Computed values

HSE03 predicts that tetragonal TiMnIrNi (P42/mmc) (in the TiMnIrRu lattice) has a calculated band gap of 0.00 eV.

HSE gives rhombohedral CsRbSn2O3 (R-3m) a volume per atom of 25.5 Å³/atom.

EAM (force field) gives hcp Mg ((0001) biaxial strain, ε∥ = +3%, ε⊥ = 0) an elastic strain energy of 12.63 meV atom⁻¹ and an average in-plane normal stress (+ tensile, − compressive) of 2.854 GPa.

rVV10 gives monoclinic C20H12F2N4O4 (C2/c) (biaxial ε∥ = +1.5%, (100) plane) (remark: doubtful) an electron effective mass m* of 9.20 m_0.

HSE06+D3 predicts that C7H3ClN2O2 (P-1) has a calculated Eg^dir of 3.935 eV.

PET-OMat-S+D3(BJ) (machine-learned potential) gives monoclinic ordered GaSe0.5S0.5 (Cm) (uniaxially strained by -2% along [100]) (remark: doubtful: it relaxed to a cell whose proportions differ from the given one's by over 8%) an elastic strain energy of 1.738 meV atom⁻¹ and a uniaxial normal stress (compression negative) of -1.168 GPa.

PET-OMat-S (machine-learned potential) gives monoclinic La3Tl4Sn2 (C2/m) a bulk modulus B0 of 47 GPa.

PET-OMAD-S (machine-learned potential) predicts that tetragonal Cu5Zn4Ga (P4/mmm) has a formation energy from the elements of -0.10 eV/atom.

DFT-LDA gives tetragonal HgInGa4Se8 (P-42m) (biaxial ε∥ = +0.5%, (001) plane) a near-Fermi-level density of states (DOS, window half-width ≈ 0.4 eV) of 0.261 states/eV per atom.

rev-vdW-DF2 gives triclinic NaSnBr3 (P1) (Cm configuration, 14% heteroatomic pairs) a volume per atom of 30.4 Å³/atom.

r²SCAN predicts that LuTaO4 (Cmc21) (+3% uniaxial strain along [001], other dimensions held) has an average nearest-neighbor distance of 2.005 Å, a distance from tantalum to the closest atom in its first coordination shell of 1.861 Å and a largest Ta–ligand distance in the first coordination shell of 2.169 Å.

DFT-LDA gives rhombohedral Bi2Se2Te (R3m) ((0001) biaxial strain, ε∥ = +3%, ε⊥ = 0) a calculated band gap of 0.33 eV. Experimentally, unstrained Bi2Se2Te (alloy, R-3m) has a band gap of 0.25 eV (ARPES at 10-80 K).